Crystal	Symmetry	Case	Theory	Result	expt.
L12 TiCo3	Pm-3m	+1.5% biaxial strain in the (110) plane	PBEsol	volume 11 Å³ per atom	unstrained TiCo3 (Pm-3m): volume 11.80 Å³/atom (diffraction)
Ca2CuO3	Immm	at 10 GPa	r2SCAN	volume 12 Å³ per atom	Ca2CuO3 (Immm) at ambient pressure: volume 12.56 Å³/atom (diffraction)
BaSnZrTiO6	P4mm	-2.25% biaxial strain in the (001) plane	PBEsol	electron effective mass 0.79 electron masses	-
YCo2Si2	I4/mmm	-	PBEsol	volume 14 Å³ per atom	-
In3VO7	R3m	-2% biaxial strain in the (0001) plane	PET-MAD-S 1.6+D3(BJ) (machine-learned potential)	volume 14 Å³ per atom	-
K3Ag2AuAs2	C2/m	-2.4% biaxial strain in the (001) plane	PBEsol	hole mass (harmonic mean over directions) 0.310 m_e; energy relative to the unstrained cell 5.133 meV/atom; mean in-plane stress, positive in tension -1.332 GPa	-
Y2ReRu2	Immm	-	PBEsol	formation energy -0.2 eV per atom	-
AuAgS4	P2/c	+3% biaxial strain in the (001) plane	B1WC	calculated smallest direct gap 1.830 eV	-
Ta2W7	P-3m1	-	PBEsol	density of states within about 0.2 eV of the Fermi level 0.346 states/eV per atom	-
MgLa2TiO6	R-3	-	evGW0@PBEsol	calculated band gap 6.1 eV	-
Cd2HgSe3	P3m1	on the lattice of Cd2HgS3	r2SCAN	calculated band gap 0.5 eV	-
alpha-AlH3	-	at 10 GPa	vdW-DF-C09	electron effective mass 0.35 electron masses	-